DFT results

| compound | space group | system | method | remark | result | lab value |
|---|---|---|---|---|---|---|
| Ca12Mg6Sb4As2S9 | C2/m, monoclinic | (13-4) surface plane | r2SCAN+rVV10 | - | surface energy 0.69 J/m² | - |
| vanadium pentafluoride | R3c, rhombohedral | - | DFT-HSE06 | - | theoretical Eg^dir 4.85 eV | - |
| K7AgCrV8Te7O48 | P3, trigonal | - | DFT-r2SCAN | - | volume per atom 14.5 A^3/atom | - |
| ordered Cu3PSe2.5S1.5 | Pm, monoclinic | - | DFT-r2SCAN | - | theoretical Eg^dir 0.76 eV | - |
| Si2As4Se | Pnma, orthorhombic | - | HSE06+D3 | - | theoretical Eg^dir 0.85 eV; theoretical band gap in the presence of spin-orbit coupling 0.82 eV; D_calc 4.41 g/cm³; energy relative to competing phases 138 meV per atom | - |
| Zr3Ge2As | I-4m2 | - | DFT-r2SCAN | - | volume per atom 19.3 A^3/atom | - |
| Hf2Ir2SnTe | P-4m2 | - | DFT-HSE06 | - | theoretical Eg^dir 1.07 eV | - |
| Ag3Ge2Si3P6 | I-43m, cubic | (211) surface plane | DFT-r2SCAN | may be polar | surface energy 1.03 J/m² | - |
| Ba2NiWO6 | Fm-3m | - | DFT-r2SCAN | - | volume per atom 13.1 A^3/atom | volume = 13.11 Å³/atom (diffraction) |
| ordered Rb1.5K0.5PdTeO5 | Pmmn, orthorhombic | - | DFT-HSE06 | - | theoretical bandgap 3.41 eV | - |
| Co3Ni2 | P4_132, cubic | - | DFT-r2SCAN | - | bulk modulus B0 208 GPa | - |
| Li13Zn11N12 | P3m1, trigonal | - | DFT-r2SCAN | - | D_calc 4.74 g/cm³; energy relative to competing phases 12 meV per atom; E_coh 3.00 eV/atom; density of states at the Fermi level 0.16 per eV per atom | - |
| silicon diselenide | I-42d, tetragonal | (110) surface plane | DFT-r2SCAN | - | surface energy 0.05 J/m² | - |
| Na2BiSbSe4 | Imma, orthorhombic | - | r2SCAN+rVV10 | - | magnetization M 0.00 μ_B/atom | - |
| Li18CaMg2Hf6Zr6N24 | C2/m, monoclinic | - | DFT-r2SCAN | - | modulus of rigidity (G) 127 GPa; Young's modulus E 298 GPa | - |
| Ti5CuAu2 | P4/mmm, tetragonal | - | DFT-r2SCAN | the magnetic order is undecided | max. atomic moment 0.79 μB; magnetization 0.00 T; absolute value of the spin polarization at EF 0.00 %; magnetic energy difference ΔE = E_other − EFM (lowest-energy other order) -1 meV per magnetic atom | - |
| FeCoPd | P4mm, tetragonal | - | DFT-r2SCAN | - | max. atomic moment 3.22 μB; magnetization 1.58 T; absolute value of the spin polarization at EF 50 %; magnetic energy difference ΔE = E_other − EFM (lowest-energy other order) 7 meV per magnetic atom | - |
| Cs8W3TeO16 | Pm, monoclinic | - | DFT-r2SCAN | - | volume per atom 23.6 A^3/atom | - |
| ZnNb35O36 | Pmmm, orthorhombic | - | DFT-r2SCAN | - | E_f -2.19 eV/atom | - |
| Be3SeS2 | Cmc2_1, orthorhombic | - | DFT-HSE06 | - | volume per atom 15.2 A^3/atom | - |
| AgIn2AlSb2Te2 | P-4m2, tetragonal | neutral indium monovacancy, In-rich chemical potentials | r2SCAN+rVV10 | - | formation enthalpy 2.26 eV | - |
| Föppl-structure lithium peroxide | - | - | DFT-r2SCAN | - | modulus of rigidity (G) 58 GPa; Young's modulus E 140 GPa | - |
| NaNbSiO5 | P21/c | - | DFT-r2SCAN | - | D_calc 3.80 g/cm³; energy relative to competing phases -13 meV per atom; E_coh 6.16 eV/atom | - |
| NaMn2FeO6 | P63/mcm | - | r2SCAN+U | the magnetic order is undecided | magnetization M 0.00 μ_B/atom | - |